DFT results

Calculations on CaP2 (space group P21/m) with r2SCAN yield a mean atomic volume of 20.3 Å³/atom.

With r2SCAN, we obtain for AlB₂PAs₂ (space group Imm2) (uniaxial strain ε = +2% along [010]) a mean atomic volume of 16.0 Å³/atom.

Measurements on MnIr (P4/mmm) find a volume of 13.53 Å³/atom (diffraction). Calculations on L10 MnIr with mBEEF yield a mean atomic volume of 13.1 Å³/atom.

With SevenNet-0 (machine-learned potential), we obtain for NaLaVO₄ (sodium lanthanum vanadium oxide) (space group P4/nmm) (uniaxial strain ε = -0.75% along [001]) (remark: not the ground state) a mean atomic volume of 13.4 Å³/atom.

With optB88-vdW, we obtain for GaTi₄C₂As (space group P6̄m2) a mean atomic volume of 13.6 Å³/atom.

With r2SCAN, we obtain for intermetallic TiAl₅ (space group C2/m) a mean atomic volume of 16.0 Å³/atom.

Calculations on PbGe₃C₂ (space group P3m1) (P = 5 GPa) with r2SCAN+SOC yield a mean atomic volume of 16.9 Å³/atom.

With PET-MAD-S 1.6 (machine-learned potential), we obtain for In3AlAs3N (space group R3m) a mean atomic volume of 23.4 Å³/atom.

With r2SCAN+D4, we obtain for K3RbI4 (space group Cmmm) a mean atomic volume of 45.4 Å³/atom.

Calculations on BaSr₃O₄ (barium strontium oxide) (space group Pm3̄m) (P = 8 GPa) with PET-MAD-S 1.6 (machine-learned potential) yield a mean atomic volume of 16.9 Å³/atom.

With MACE-MPA-0 (machine-learned potential), we obtain for In5As4P (space group Imm2) a mean atomic volume of 29.0 Å³/atom.

Calculations on GaCu₂BTe₄ (space group I4̄) (uniaxial strain ε = -1% along [100]) with r2SCAN yield a mean atomic volume of 24.3 Å³/atom.

With r2SCAN, we obtain for CdMgGe₂As₄ (space group I4̄) (uniaxial strain ε = +2% along [100]) a mean atomic volume of 25.1 Å³/atom.

Calculations on intermetallic Nb₅Hf (space group C2/m) with r2SCAN yield a mean atomic volume of 18.7 Å³/atom.

Calculations on GaAl₃As₂BiSb (space group Cm) with PET-OMAD-S (machine-learned potential) yield a mean atomic volume of 26.4 Å³/atom.

Calculations on Sn₂GeSi (space group P4̄m2) (-1.5% (001) biaxial strain) with PET-OMAD-S (machine-learned potential) yield a mean atomic volume of 27.3 Å³/atom.